compound  space group  case  theory  calculated smallest direct gap [eV]  experiment
InAlO3  R3m  +0.8% uniaxial strain along [0001]  PBEsol  2.167  -
K2SnCl6  Fm-3m  -1.2% uniaxial strain along [110]  LDA  2.007  -
HfZr3O8 (hafnium zirconium oxide)  Pmm2, No. 25  -  HSE06@PBE  6.311  -
Sb4Se3Te3  Pmn21  +1% biaxial strain in the (010) plane  HSE06@PBE  0.759  -
SSeSn  -  2D sheet  LDA  1.329  -
KMgScN2 (potassium magnesium scandium nitride)  P-4m2, No. 115  -  GW (G0W0@PBE)  3.355  -
Pb4PtO6 (lead platinum oxide)  R-3c, No. 167  -  r²SCAN  0.603  -
HgMgSeTe  R3m, No. 160  -  HSE06  0.901  -
ilmenite-type sodium niobate  R-3, No. 148  uniaxial [11-20] strain of -1%  vdW-DF-C09  3.965  unstrained NaNbO3 (Pbcm): smallest direct gap = 4.45 eV (295 K, spectroscopic ellipsometry)
GeSi3O8  P-4m2  -  rSCAN  5.565  -
Ge2HfO8Zr  Pm, No. 6  -  HSE06  5.816  -
pyrochlore lutetium titanate  -  (001)-plane biaxial strain: -2%  HSE06  3.992  -